First-principles data

Compound, Symmetry, System, Functional, Remark, Result, experiment
monoclinic NbTi2SiGe5, "C2, No. 5", -, PET-OMAD-S (machine-learned potential), without LO-TO splitting, ω_max(Γ) 325 1/cm, -
hexagonal PdGe, "P6_3/mmc, No. 194", -, GGA-PBEsol, -, mean density of states in a window of roughly ±0.2 eV centred on EF 0.532 states/eV per atom; Fermi velocity averaged over the Fermi surface 6.612 10⁵ m/s; isotropic shear modulus μ (Hill approximation) 26.30 GPa; isotropic Young's modulus in the Voigt–Reuss–Hill (VRH) scheme 74.32 GPa; total-energy difference E − E_Pnma 114.6 meV per atom; Hill-averaged Poisson ratio 0.413, -
trigonal V5Ta4, "P-3m1, No. 164", -, GGA-PBEsol, -, C33 253.2 GPa; C44 60.00 GPa; Hill-averaged Poisson ratio 0.388; longitudinal sound velocity vl (polycrystalline) 4.700 km/s; isotropic aggregate VS 2.013 km/s; Debye characteristic temperature from elastic data 274.0 K, -
tetragonal Ga2AuRh4Fe, "P4/mmm, No. 123", -, GGA-PBEsol, -, average volume per atom 13.8 Å3/atom, -
tetragonal ordered Cu4Sn0.5Ge0.5, "P422, No. 89", "+1% [110] uniaxial strain, lateral dimensions fixed", PET-OMat-S (machine-learned potential), -, ΔE vs. the undeformed cell 0.673 meV per atom; applied uniaxial stress (σ > 0 for tension) 1.489 GPa, -
ZnCdTaN3, Cm, -, HSE, -, absorption edge at α = 10 μm⁻¹ 3.952 eV; reflectance R at λ = 589 nm 19.03 %; index of refraction at 589 nm 2.547; extinction coefficient at 589 nm 0.000; index of refraction at 193 nm 2.678; extinction coefficient at 193 nm 1.480, -
tetragonal GaCdAg6, "P4/mmm, No. 123", -, r²SCAN, "doubtful: the k-mesh, or the interpolation on it, may be too coarse", length of lattice vector a 4.153 Å; c lattice constant 8.080 Å, -
orthorhombic PtTaHf2Si4, "Pmm2, No. 25", -, GGA-PBEsol, -, mean density of states in a window of roughly ±0.2 eV centred on EF 0.534 states/eV per atom, -
W2S3, P21/m, +1% biaxial strain in the (001) plane, PET-OMat-S (machine-learned potential), -, average volume per atom 16.8 Å3/atom, -
tetragonal CdGeTe2, "P4/mmm, No. 123", -, GGA-PBEsol, -, mean density of states in a window of roughly ±0.2 eV centred on EF 0.315 states/eV per atom; Fermi velocity averaged over the Fermi surface 4.229 10⁵ m/s, -
monoclinic MgCu2Cl4, "C2, No. 5", -, r²SCAN, doubtful: it includes the strain energy of another functional's geometry, E − E(I-42m ordering) -0.013 meV per atom, -
monoclinic Pd2CrO6, "C2/m, No. 12", "spin-polarized, FM", TASK, -, magnetic moment 0.22 μB/atom, -
rhombohedral Zn2Cu2Pd, "R-3m, No. 166", -, r2SCAN+D3(BJ), -, average volume per atom 12.7 Å3/atom, -
monoclinic C4H9NO4Se, "Pc, No. 7", at p = 1 GPa, r²SCAN, -, conduction-band effective mass 2.60 m_e, -
hexagonal AlIrLu, "P-62m, No. 189", -, HSE12s+SOC, -, average volume per atom 18.3 Å3/atom, -
orthorhombic RhMoNb6, "Pmmm, No. 47", -, r²SCAN, -, mass density 9.178 g/cm3; mean nearest-neighbour (NN) spacing 2.799 Å; length of lattice vector a 3.260 Å; unit cell dimension b 6.448 Å; c lattice constant 6.508 Å; ⟨d⟩ from the Rh site to its 8 NNs 2.801 Å, -
hexagonal VSi2, -, +1% isotropic strain within the (11-20) plane, MS-B86bl, -, calculated Eg 0.00 eV, "unstrained VSi2 (P6222): band gap = 0 eV (a metal, no gap)"
Mg2Al2S3Te2, P-3m1, -, HSE12, -, calculated Eg 3.30 eV, -
monoclinic ordered MnSi0.5Ge0.5, "P2_1, No. 4", -, v2-sregTM, -, magnetic moment 0.50 μB/atom, "MnSi0.5Ge0.5 (alloy, B20 cubic chiral, P213): saturation moment per atom = 0.5 μB (high-field magnetization)"
rhombohedral AgPd4, "R-3m, No. 166", uniaxial strain ε = +2% along [11-20], r²SCAN, "doubtful: the average over energy may be far from the value at the Fermi level itself, and can even change the other way", mean density of states in a window of roughly ±0.2 eV centred on EF 1.574 states/eV per atom, -
tetragonal NiCaN, "P4_2/mmc, No. 131", -, HSE, -, mean density of states in a window of roughly ±0.2 eV centred on EF 0.346 states/eV per atom; isotropic shear modulus μ (Hill approximation) 58.82 GPa; isotropic Young's modulus in the Voigt–Reuss–Hill (VRH) scheme 150.9 GPa; C11 308.7 GPa; C12 57.43 GPa; C13 52.52 GPa, -
Hf3Ge2, P4/mbm, at 2.5 GPa, HSE, -, average volume per atom 18.5 Å3/atom, -
C20H19NO4, P-1, -1.2% biaxial strain in the (010) plane, HSE06+D3(BJ), doubtful, harmonic mean of the directional hole effective masses 3.992 m_e, -
tetragonal RuNiSmGe2, "I-4m2, No. 119", at p = 1.5 GPa, r²SCAN, "doubtful: the cells may be in different spin or electronic states, so their differences needn't come from the stated change", mean density of states in a window of roughly ±0.2 eV centred on EF 1.457 states/eV per atom; electron spin polarization in an energy window around EF 72.85 %; maximum local spin moment 5.574 μ_B, -